DFT results

Within r2SCAN meta-GGA, Ca2Ag3Au [R-3m] (on the lattice of Ca2Pd3Au) is found to have a calculated electronic band gap of 0.00 eV.
hexagonal CsIrTe₂ [P6₃/mmc] was studied in HSE06 hybrid DFT, where its V/N equals 30.6 A^3/atom.
Within SCAN+rVV10, tetragonal ordered Cs₀.₅K₀.₅GaPb [P4mm] is found to have a V/N of 33.8 A^3/atom.
Measurements on RhV (P4/mmm) find a = 2.749, c = 3.595 Å (diffraction). Within DFT (PBEsol), tetragonal RhV [P4/mmm] is found to have a density of 9.685 g/cm^3, an avg. NN distance rNN of 2.630 angstrom, an a of 2.700 angstrom, a c lattice constant of 3.617 angstrom and a ⟨dNN⟩ (Rh site, 12-fold coordination) of 2.654 angstrom.
trigonal HfSSe [P3m1] (+1% biaxial strain in the (0001) plane) was studied in HSE12s, where its calculated electronic band gap equals 1.20 eV.
Within AM05, cubic N₄Si₃ is found to have a lowest zone-centre optic mode frequency (negative when imaginary) of 311.4 cm^-1.
LiAg2Sc3O6 [C2/m] was studied in AM05 (remark: doubtful), where its harmonic average of the effective mass of holes over crystal directions equals 2.485 mₑ.
As measured, BaS (Fm-3m) has a highest zone-centre phonon of 150 cm⁻¹ (infrared reflection TO mode). Within DFT (PBEsol), hexagonal BaS [P6₃/mmc] (remark: without LO-TO splitting) is found to have a highest phonon wavenumber at q = 0 (without LO–TO splitting) of 250 cm^-1.
Within DFT (PBEsol), tetragonal AsPTa [P4/nmm] is found to have a compression modulus of 160 GPa.
Within MACE-MPA-0 (machine-learned potential), TlSbF4 [C2] (-1% biaxial strain in the (001) plane) is found to have a lowest zone-centre optic mode frequency (negative when imaginary) of 29.66 cm^-1.
orthorhombic ordered Mg₀.₅Zn₀.₅S [Pmc2₁] was studied in Hartree-Fock, where its V/N equals 22.6 A^3/atom.
Within GAM, tetragonal ordered AgMg₀.₅Zn₀.₅As [P4̄m2] is found to have an E_f of 0.17 eV/atom.
Within MACE-MPA-0 (machine-learned potential), Pt2Pd [Fmmm] is found to have a V/N of 15.6 A^3/atom.
tetragonal FH₃K₄ [I4/mmm] (at 1.5 GPa) was studied in r²SCAN+D3(BJ), where its V/N equals 19.4 A^3/atom.
Within PET-OMat-S (machine-learned potential), monoclinic Ga₂Ge₃InLa₃Y₃ [C2] (-3% biaxial strain in the (001) plane) is found to have a V/N of 25.3 A^3/atom.
Sr2TiGeO6 [Fm-3m] was studied in DFT-LDA, where its V/N equals 11.2 A^3/atom.
Within DFT (PBEsol), NaCaSb [F-43m] (remark: without LO-TO splitting) is found to have a highest phonon wavenumber at q = 0 (without LO–TO splitting) of 174 cm^-1.
Within r²SCAN+rVV10, BaRh [P63/mmc] is found to have a V/N of 29.3 A^3/atom.
Ni8SnGe [C2/m] (on the lattice of Pd8SnGe) was studied in DFT (PBEsol), where its lowest zone-centre optic mode frequency (negative when imaginary) equals 36.31 cm^-1.
Ru2GeAl [P4/mmm] was studied in HSE06 hybrid DFT, where its lowest zone-centre optic mode frequency (negative when imaginary) equals 89.96 cm^-1.
tetragonal AlPd₂Pt [P4/mmm] was studied in PET-OMAD-S (machine-learned potential), where its E_f equals -0.58 eV/atom.
Within PET-MAD-S 1.6 (machine-learned potential), ZrTiV2Si2 [P4mm] (on the lattice of ZrTiTa2Si2) is found to have a lowest zone-centre optic mode frequency (negative when imaginary) of 131.9 cm^-1.
Within vdW-DF-C09, cubic AlTe [Fm3̄m] (-1.5% uniaxial strain along [001]) (remark: without LO-TO splitting) is found to have a highest phonon wavenumber at q = 0 (without LO–TO splitting) of 185 cm^-1.
triclinic Al₂BaSe₆Si [P1] was studied in HSE06 hybrid DFT, where its largest Ba–ligand distance in the first coordination shell equals 3.882 angstrom.